First-principles data

[MS-PBEl] ScAuGe in No. 186: mean atomic volume = 18.6 Å^3/atom [experiment: volume = 18.34 Å³/atom (diffraction)]
[SevenNet-0 (machine-learned potential)] VRh3 in R-3m: mean atomic volume = 13.9 Å^3/atom [experiment: VRh3 (Pm-3m): volume = 13.55 Å³/atom (diffraction)]